r²SCAN run on Ga9Ca3Li2 (space group Immm) finished: net magnetic moment = 0.00 μB/atom
r²SCAN run on Sr2La2Cr3MoO12 (space group C2/m) finished: formation energy = -2.97 eV/atom
spin-polarised G0W0 from HSE06 (with PBEsol+U's spin-orbit coupling added) run on monoclinic copper monoxide (space group C2/c) finished: splitting of the conduction edge between the spins by G0W0 from HSE06 with spin-orbit coupling = 0.00 eV, band gap by G0W0 from HSE06 with spin-orbit coupling = 3.29 eV, margin from the conduction edge up to the lowest empty d level by G0W0 from HSE06 with spin-orbit coupling = 0.00 eV
r²SCAN run on scheelite-type zirconium(IV) silicate finished: volume = 9.9 Å³/atom; vs experiment: volume = 10.09 Å³/atom (diffraction)
r²SCAN run on Be3Al2Si6O18 (space group P6/mcc), (10-12) surface finished: ionization energy = 7.70 eV
PBEsol+DMFT at 1200 K, paramagnetic run on NbNiSr2O6 (space group Fm-3m), double counting: following, bands: pbesol, kelvin: 1200 finished: paramagnet's gap by DMFT = 0.0 eV, mass enhancement by DMFT = 2.02, electronic heat capacity coefficient γ by DMFT, per formula unit = 19.8 mJ/(mol K²), paramagnet's largest lasting local moment along one axis by DMFT = 0.91 μB, largest instantaneous local moment along one axis by DMFT = 1.392 μB
PBEsol+DMFT at 600 K with a fixed double counting, paramagnetic run on AlNiV (space group Cmcm) finished: paramagnet's gap by DMFT = 0.0 eV, mass enhancement by DMFT = 1.31, electronic heat capacity coefficient γ by DMFT, per formula unit = 7.9 mJ/(mol K²), largest instantaneous local moment along one axis by DMFT = 1.90 μB, paramagnet's largest lasting local moment along one axis by DMFT = 0.30 μB
PBEsol+DMFT at 600 K with a fixed double counting, paramagnetic run on MnSn (space group P6/mmm), double counting: fixed, bands: pbesol, kelvin: 600 finished: paramagnet's gap by DMFT = 0.0 eV, lasting local moment by DMFT = 2.84 μB, largest instantaneous local moment along one axis by DMFT = 3.18 μB
r²SCAN run on IrFe7 (321) surface (space group Im-3m) finished: surface energy = 2.67 J/m2
diffusion Monte Carlo on cohesion (with LDA's fixed nodes) run on CaAl2O4 (calcium monoaluminate) (space group P21) finished: cohesive energy by diffusion Monte Carlo = 6.21 eV per atom
r²SCAN run on ZrTa2B6 (space group P6/mmm) finished: bulk modulus = 289 GPa
r²SCAN run on In2CoLa6 (space group C2/m) finished: net magnetic moment = 0.00 μB/atom
r²SCAN run on Al8Fe3 (space group C2/c) finished: shear modulus = 93 GPa, Young's modulus = 220 GPa
r²SCAN run on Ca2SeBr2 (space group P-3m1) finished: volume = 30.8 Å³/atom
r²SCAN run on GaNiLa2 (space group Amm2) finished: shear modulus = 10.9 GPa, Young's modulus = 30 GPa
HSE run on ferberite (FeWO4) (space group P2/c) finished: volume = 11.2 Å³/atom; vs experiment: volume = 11.25 Å³/atom (diffraction)
HSE run on HoCrO3 (holmium orthochromite) (space group Pnma) (remark: 4f levels left out) finished: calculated least direct gap = 4.51 eV; vs experiment: optical gap = 3.29 eV (from a Tauc plot for direct transitions, at an unstated temperature, by diffuse reflectance, on a powder)
diffusion Monte Carlo on cohesion (with LDA's fixed nodes, against r²SCAN) run on rhombohedral tetraaluminium tricarbide finished: correction by diffusion Monte Carlo to the cohesive energy = 0.00 eV per atom
r²SCAN run on zinc rhodate spinel finished: shear modulus = 63 GPa, Young's modulus = 171 GPa
r²SCAN run on SnAuDy (space group P63mc) finished: density = 11.33 g/cm³, energy above competing phases = 58 meV/atom, states at Fermi level = 0.12 per eV per atom
PBEsol+DMFT at 600 K with a fixed double counting, paramagnetic run on D03 trimanganese silicide finished: paramagnet's gap by DMFT = 0.0 eV, largest instantaneous local moment along one axis by DMFT = 2.83 μB, paramagnet's largest lasting local moment along one axis by DMFT = 2.41 μB; vs experiment: band gap = 0 eV (a metal, no gap)
r²SCAN run on Cu3AgSe3 (space group R-3) finished: volume = 19.1 Å³/atom
r²SCAN run on Be3Mn (110) surface (space group P4/mmm) finished: surface energy = 2.69 J/m2
r²SCAN run on CoFeSi (space group Pnma) finished: bulk modulus = 198 GPa